DFT results

LaRuBiO6 (P312)
functional: MACE-MPA-0 (machine-learned potential)
V/N: 15.1 Å³ per atom

TiO2-II (Pbcn)
functional: PET-OMAD-S (machine-learned potential)
V/N: 10.1 Å³ per atom
experiment: TiO2 (P42/mnm): volume 10.39 Å³/atom (diffraction)